Calculated properties

PET-MAD-S 1.6 (machine-learned potential) gives Rh6CoNiAl8 in I4/mmm, no. 139 a cell volume per atom of 12.9 Å³ per atom.
r2SCAN+SOC predicts that LaNiO3 in R-3c, no. 167 (under biaxial strain of -1.5% in the (0001) plane) has a cell volume per atom of 10.9 Å³ per atom. As measured, unstrained LaNiO3 (R-3c) has a volume of 11.25 Å³/atom (diffraction).
r2SCAN meta-GGA predicts that Ti2PSb in P63/mmc, no. 194 (+1% uniaxial strain parallel to [11-20]) has a cell volume per atom of 18.1 Å³ per atom.
HSE06 hybrid DFT gives ZrPtAu7 in Imm2, no. 44 a cell volume per atom of 17.7 Å³ per atom.
HSE06+D3 predicts that ZrPt2SSe5 in Cm, no. 8 has a cell volume per atom of 22.5 Å³ per atom.
HSE06 hybrid DFT gives Nb10Pb7 in P-31m, no. 162 (under biaxial strain of -2.4% in the (0001) plane) a cell volume per atom of 20.5 Å³ per atom.
r2SCAN meta-GGA gives Mg4Zn4S7Se in P3m1 (+3% biaxial strain in the (10-10) plane) a cell volume per atom of 22.2 Å³ per atom.
r2SCAN meta-GGA gives Cd2Zn3S2Te3 in R3m (+2% biaxial strain in the (0001) plane) a cell volume per atom of 28.0 Å³ per atom.
DFT (PBEsol) predicts that Ga3B5N6Sb2 in Pm, no. 6 (remark: doubtful: the cells may differ in a second way, such as a distortion that only some of them made, so their differences needn't come from the stated change) has a cell volume per atom of 13.1 Å³ per atom.
SevenNet-l3i5 (machine-learned potential) gives ZrTiO4 in Pmmm a cell volume per atom of 12.1 Å³ per atom.
DFT (PBEsol) predicts that BiGaWO6 in P312, no. 149 has a cell volume per atom of 12.7 Å³ per atom.
DFT-LDA gives Zn2PtO4 in Imma, no. 74 (Imma ordered phase, 46% dissimilar pairs) a cell volume per atom of 10.9 Å³ per atom.
MACE-MPA-0 (machine-learned potential) gives IrCo5Ni in Cmcm, no. 63 a cell volume per atom of 11.5 Å³ per atom.
r2SCAN meta-GGA gives Zr5TaRu8Ga2 in P2/m, no. 10 a cell volume per atom of 16.1 Å³ per atom.
r2SCAN meta-GGA predicts that Gd2Ni8PbGe in Immm, no. 71 has a cell volume per atom of 14.8 Å³ per atom.
PET-OMAD-S (machine-learned potential) predicts that Ba2Cu2PAs in P-6m2, no. 187 (under biaxial strain of +1.5% in the (10-10) plane) has a cell volume per atom of 24.0 Å³ per atom.
DFT (PBEsol) gives Sn2Zn4SSe5 in Cm, no. 8 a cell volume per atom of 24.9 Å³ per atom.
PET-OMat-S+D3(BJ) (machine-learned potential) gives C18H10Br2N2O4 in P21/c, no. 14 a cell volume per atom of 10.5 Å³ per atom. Experiment gives it a volume of 11.17 Å³/atom (298 K, diffraction).
r2SCAN+D3(BJ) predicts that HfSbTe4 in P-3m1, no. 164 (C2/m ordered phase, 0% dissimilar pairs) has a cell volume per atom of 32.0 Å³ per atom.
r2SCAN meta-GGA gives MgAu2Ga in Fm-3m, no. 225 (under biaxial strain of +2.4% in the (001) plane) a cell volume per atom of 17.0 Å³ per atom. Experimentally, unstrained MgAu2Ga (P63/mmc) has a volume of 17.91 Å³/atom (297 K, diffraction).
r2SCAN meta-GGA gives PbSnZnSe3 in P3m1, no. 156 a cell volume per atom of 32.4 Å³ per atom.
HSE06+D3 gives C4H4S2 in P21, no. 4 a cell volume per atom of 15.1 Å³ per atom.
SCAN+rVV10 predicts that Rh2CoBi in I4/mmm (spins parallel) has a cell volume per atom of 15.2 Å³ per atom.
r2SCAN meta-GGA gives MnVO4 in Pmc21 a cell volume per atom of 10.4 Å³ per atom.
PET-OMAD-S (machine-learned potential) gives Sc3Sb2Se in Immm, no. 71 a cell volume per atom of 22.8 Å³ per atom.
r2SCAN meta-GGA predicts that Cr3Si-type Mo3Si (-4.5% uniaxial strain parallel to [001]) has a cell volume per atom of 14.3 Å³ per atom. As measured, unstrained Mo3Si (Pm-3n) has a volume of 14.64 Å³/atom (diffraction).
SOGGA predicts that In2Ge2S7 in Fd-3m, no. 227 (at a pressure of 2 GPa) has a cell volume per atom of 19.5 Å³ per atom.
MACE-MPA-0 (machine-learned potential) predicts that Mn6NiBi2 in P-62m, no. 189 (under biaxial strain of -1% in the (10-10) plane) has a cell volume per atom of 16.9 Å³ per atom.
SevenNet-l3i5 (machine-learned potential) gives LaYAg3Zn in Cm, no. 8 (under biaxial strain of -1% in the (100) plane) a cell volume per atom of 23.0 Å³ per atom.
DFT (PBEsol) gives CuSn2Sb3 in Cc (at 1 GPa) a cell volume per atom of 30.6 Å³ per atom.
r2SCAN meta-GGA predicts that Rb3TcO4 in I-42m, no. 121 has a cell volume per atom of 21.0 Å³ per atom.
MACE-MPA-0 (machine-learned potential) predicts that Ca3Ni2O6 in R-3c has a cell volume per atom of 11.5 Å³ per atom.